Simulation summary

We ran PET-OMat-S (machine-learned potential) on monoclinic Al5Co3 (Pm, #6) and found that its volume is 12.9 Å³/atom.
We ran PBE on Ta2O5 (Pmmn) (-1.5% biaxial strain in the (100) plane) and found that its theoretical band gap is 2.15 eV. Experimentally, unstrained Ta2O5 (phase not stated) has a band gap of 4.2 eV (300 K).
We ran HSE06@PBE on monoclinic NbLuP2I2 (Pm, #6) and found that its theoretical band gap is 1.83 eV.
When rhombohedral WMgCu2O6 (R3, #146) is calculated with PBEsol, the net magnetic moment is 0.20 μB/atom.
We ran PBEsol on trigonal AlInCu2O4 (P-3m1, #164) and found that its lowest optical phonon at the zone centre (negative if imaginary) is 45.47 cm⁻¹.
We ran HSE06@PBE on orthorhombic AlGa4P5 (Imm2, #44) ((001) biaxial strain, ε = -1.2%) and found that its theoretical smallest direct gap is 2.442 eV.
When cubic CsPbCl3 (Pm-3m) (+0.8% biaxial strain in the (111) plane) is calculated with PET-OMat-S (machine-learned potential), the energy relative to the unstrained cell is 0.345 meV/atom and the mean in-plane stress, positive in tension is 0.187 GPa.
We ran rev-vdW-DF2 on monoclinic BiSn2Sb3Te8 (Cm, #8) ((100) biaxial strain, ε = -1.5%) and found that its energy relative to the unstrained cell is 3.108 meV/atom and its mean in-plane stress, positive in tension is -1.014 GPa.
When tetragonal NiPtFe6 (P4/mmm, #123) (under uniaxial strain of +0.75% in the [110] direction) is calculated with PBEsol, the volume is 11.8 Å³/atom.
When orthorhombic Zn2MgO3 (Imm2, #44) ((001) biaxial strain, ε = +1.6%) is calculated with HSE06@PBE, the theoretical smallest direct gap is 3.264 eV. Experiment gives Zn2MgO3 (alloy, P63mc) a band gap of 3.99 eV (film, optical transmission).
We ran vdW-DF-cx on tetragonal Hf2CaBaO6 (P4/mmm, #123) and found that its mean electron effective mass is 0.48 m_e.
When rhombohedral CuAg3Cl2Br2 (R-3m, #166) is calculated with PBE0, the theoretical smallest direct gap is 2.428 eV.
When tetragonal CuRhTi2 (P4/mmm, #123) is calculated with r2SCAN (remark: doubtful: it includes the strain energy of another functional's geometry), the formation energy is -0.43 eV/atom.
We ran PBE on monoclinic SnGe7Si4 (Cm, #8) ((010) biaxial strain, ε = -0.75%) and found that its longest distance from Si to its first shell of neighbours is 2.548 Å and its strain normal to the (010) plane is 0.351 %.
When orthorhombic BAlNSb (Pmm2, #25) (3 GPa) is calculated with LDA, the density of states within about 0.2 eV of the Fermi level is 0.223 states/eV per atom and the mean Fermi velocity is 7.621 10⁵ m/s.
We ran PET-MAD-S 1.6 (machine-learned potential) on hexagonal Ga3Hf5 (P63/mcm, #193) ((0001) biaxial strain, ε = -2.4%) and found that its energy relative to the unstrained cell is 20.73 meV/atom and its mean in-plane stress, positive in tension is -7.332 GPa.